When AgAuCd₂ (space group Fm3̄m, No. 225) is calculated with r²SCAN, the ρ is 11.76 g/cm3, the energy above the lowest-energy combination of other phases is 2 meV/atom, the cohesive energy Ec is 2.26 eV/atom and the D(EF) is 0.25 per eV per atom. We ran r²SCAN on Ni2PtCu (space group P4/mmm) and found that its E_form is -0.07 eV/atom. We ran r²SCAN on LiBiBr₄ (space group P2/c, No. 13) and found that its E_form is -1.11 eV/atom. When La4P2I3 (space group P-3m1) is calculated with r2SCAN+D4, the ρ is 5.47 g/cm3, the energy above the lowest-energy combination of other phases is 8 meV/atom and the D(EF) is 0.38 per eV per atom. When Ba₂ZnWO₆ (space group Fm3̄m, No. 225) is calculated with DD-RSH-CAM with spin-orbit coupling, the calculated band gap is 5.51 eV. When Ca₄Mn₂O₇ (space group Cmce, No. 64) is calculated with r²SCAN, the bulk modulus B is 116 GPa. We ran r²SCAN on the (001) surface of HfNb3 (space group Immm) and found that its surface energy σ is 2.16 J/m². When HgPt₂S₃ (space group P3̄m1, No. 164) is calculated with r2SCAN+rVV10, the atomic volume is 18.9 Å^3/atom. Experimentally, SmCuO2 (R-3m) has a volume of 16.51 Å³/atom (diffraction). We ran r²SCAN on delafossite SmCuO₂ and found that its atomic volume is 16.5 Å^3/atom. We ran r²SCAN on HfZr2Fe9 (space group P3m1) and found that its shear modulus is 85 GPa and its Young's modulus is 215 GPa. We ran HSE06 on LuSb24As7S48 (space group Cm) and found that its calculated band gap is 1.85 eV. When Hf₂CuN (space group Cmcm, No. 63) is calculated with r²SCAN, the magnetization M is 0.00 μ_B/atom. We ran r²SCAN on ZrFe₂Si₂(001) surface (space group I4/mmm, No. 139) (spin-unpolarized) and found that its surface energy σ is 2.00 J/m². We ran optB86b-vdW on Sr₂PtGa (space group R3m, No. 160) and found that its ρ is 5.57 g/cm3, its energy above the lowest-energy combination of other phases is 40 meV/atom and its D(EF) is 0.88 per eV per atom. When Bi₂Mo₃O₁₂ (space group P2₁/c, No. 14) is calculated with r²SCAN, the shear modulus is 29 GPa and the Young's modulus is 73 GPa. We ran r²SCAN on ScHf₄N₅ (space group I4/m, No. 87) (remark: 100% if the elements aren't told apart) and found that its percentage of total facet area from the dominant form in the equilibrium morphology is 67 %. When SrHf₂N₃(101̄3) surface (space group P3̄m1, No. 164) is calculated with r²SCAN, the surface energy σ is 1.24 J/m². When La₂Pd₄Cu₃(001) surface (space group C2/m, No. 12) is calculated with the study of adsorption in HSE06+D4 (starting from r2SCAN's structures), the E_ads(H) from HSE06+D4 is -0.80 eV, the E_ads of CO (HSE06+D4) is -1.272 eV and the HSE06-D4 adsorption energy of H relative to that of CO is 0.47 eV. When C40 TaSi₂(112̄0) surface is calculated with r²SCAN, the surface energy σ is 2.28 J/m². We ran r2SCAN+rVV10 on chalcopyrite AgAlS₂(102) surface and found that its surface energy σ is 0.75 J/m². When Li₂MgGe (space group F4̄3m, No. 216) is calculated with r2SCAN+rVV10, the shear modulus is 38 GPa and the Young's modulus is 90 GPa. We ran r2SCAN+rVV10 on Ba4BiAsO (space group I4mm) and found that its E_form is -1.77 eV/atom. When In₃PS₃(010) surface (space group Pmn2₁, No. 31) (slab: large) is calculated with r2SCAN+rVV10, the CO adsorption energy with the functional used in this calculation is -0.42 eV. We ran r²SCAN on Sr₂Ti₂O₅ (space group P4/mmm, No. 123) and found that its maximum local magnetic moment is 0.23 Bohr magnetons, its saturation magnetisation μ_0M_s is 0.00 T, its absolute DOS spin polarization at EF is 0.00 % and its ferromagnetic stabilization energy relative to the lowest competing magnetic order is -9 meV per magnetic atom.